First-principles data

DFT-PBE run on L10 PtPd (P4/mmm), +0.75% biaxial strain in the (001) plane finished: atomic volume = 15.5 Å³ per atom
Stillinger-Weber (force field) run on trigonal ordered Zn0.5Cd0.5Se (P3m1), +3.6% equibiaxial strain in (0001) finished: atomic volume = 26.2 Å³ per atom
PET-OMat-S (machine-learned potential) run on rhombohedral Mn2Co4SnSb (R-3m) finished: atomic volume = 13.5 Å³ per atom
PBEsol+U run on MnS (R-3m) finished: atomic volume = 17.4 Å³ per atom; vs lab value: MnS (F-43m): volume = 21.95 Å³/atom (diffraction)
DFT-PBEsol run on hexagonal Mn2NAs (P-6m2) finished: atomic volume = 10.4 Å³ per atom
SevenNet-0 (machine-learned potential) run on orthorhombic Hf2TiNbN4 (Cmmm), +0.5% equibiaxial strain in (001) finished: atomic volume = 11.2 Å³ per atom
EAM (force field) run on orthorhombic TiPt3Al8 (C222) (remark: doubtful: it relaxed to a cell whose proportions differ from the given one's by over 8%) finished: atomic volume = 17.5 Å³ per atom
DFT-PBE run on orthorhombic ZnGeN2 (Pna21), -1% biaxial strain in the (001) plane finished: atomic volume = 11.6 Å³ per atom; vs lab value: unstrained ZnGeN2 (Pna21): volume = 11.40 Å³/atom (diffraction)
DFT-PBEsol run on ZnCo2S4 (Fd-3m) finished: atomic volume = 15.2 Å³ per atom
DFT-PBEsol run on Sr2AlTaO6 (P4/mmm), -2% biaxial strain in the (001) plane finished: atomic volume = 11.7 Å³ per atom
DFT-PBE run on monoclinic SrHfSb6 (Cm), at 1.5 gigapascals finished: atomic volume = 28.0 Å³ per atom
DFT (LDA) run on tetragonal BaScAg2Sb4 (P4mm) finished: atomic volume = 24.9 Å³ per atom
PET-OMat-S (machine-learned potential) run on orthorhombic MgAl2O4 (magnesium aluminium oxide) (Imma), -1.2% equibiaxial strain in (010) finished: atomic volume = 9.4 Å³ per atom; vs lab value: unstrained MgAl2O4 (Fd-3m): volume = 9.45 Å³/atom (diffraction)
DFT-PBEsol run on orthorhombic ordered Ni2Ge0.5Si0.5 (Pmc21) finished: atomic volume = 11.0 Å³ per atom
PET-OMat-S (machine-learned potential) run on rhombohedral Fe6AgSn4 (R-3m) finished: atomic volume = 16.3 Å³ per atom
MACE-MPA-0 (machine-learned potential) run on orthorhombic Mg3Sn2O5 (Immm) finished: atomic volume = 13.7 Å³ per atom
DFT-PBEsol run on trigonal HfW3Mo2N6 (P-3m1), +1% equibiaxial strain in (0001) finished: atomic volume = 10.3 Å³ per atom
PET-OMat-S (machine-learned potential) run on orthorhombic NbCoAl (Amm2), uniaxial strain ε = -1% along [010] finished: atomic volume = 14.1 Å³ per atom
DFT (r2SCAN) run on orthorhombic In4Al2As3Sb3 (Amm2), at 3 gigapascals finished: atomic volume = 23.5 Å³ per atom
TPSS run on monoclinic B3NPAs (Cm) finished: atomic volume = 10.5 Å³ per atom
PET-OMat-S (machine-learned potential) run on cubic perovskite SrNbO3 (Pm-3m), at 5 GPa finished: atomic volume = 13.3 Å³ per atom; vs lab value: SrNbO3 (Pnma) at ambient pressure: volume = 13.07 Å³/atom (diffraction)
MACE-MPA-0 (machine-learned potential) run on fluorite-type chromium(II) hydride (remark: not the ground state) finished: atomic volume = 5.8 Å³ per atom
PET-OMat-S (machine-learned potential) run on monoclinic Zr2Ti2Pt3Si5 (C2) finished: atomic volume = 16.3 Å³ per atom
DFT-PBE run on orthorhombic Mo2PtAg (Pmm2), uniaxial strain ε = +1% along [001] finished: atomic volume = 15.9 Å³ per atom
DFT-PBEsol run on tetragonal SrMn2BiO6 (I4mm), ISPIN = 1 finished: atomic volume = 10.9 Å³ per atom
DFT (r2SCAN) run on tetragonal Ruddlesden-Popper Sr3Hf2O7 (I4/mmm) finished: atomic volume = 14.6 Å³ per atom
DFT-PBE run on Pb5SSeTe3 (I4mm), -1.6% uniaxial strain along [001] finished: atomic volume = 32.4 Å³ per atom
DFT-PBE run on CuIn (R-3m), at 5 GPa finished: atomic volume = 17.4 Å³ per atom
PET-OMat-S (machine-learned potential) run on FeCo3 (Pmmm), -1% uniaxial strain along [010] finished: atomic volume = 11.1 Å³ per atom
SevenNet-0 (machine-learned potential) run on tetragonal SrPbTi2O6 (I4mm) finished: atomic volume = 13.0 Å³ per atom
DFT-PBEsol run on rhombohedral Pb3CdS4 (R-3m) finished: atomic volume = 24.1 Å³ per atom
DFT-PBE run on trigonal ordered Cd0.75Hg0.25S0.5Se0.5 (P3m1) finished: atomic volume = 28.0 Å³ per atom